| formula | space group | functional | calculated band gap [eV] | measured |
|---|---|---|---|---|
| Ni$_{2}$FeTe$_{3}$ | R$\bar{3}$c | LDA | 0.00 | - |
| layered perovskite Ta$_{2}$SrK$_{2}$O$_{7}$ | - | HSE06 | 3.53 | band gap 3.8 eV (powder, diffuse reflectance) |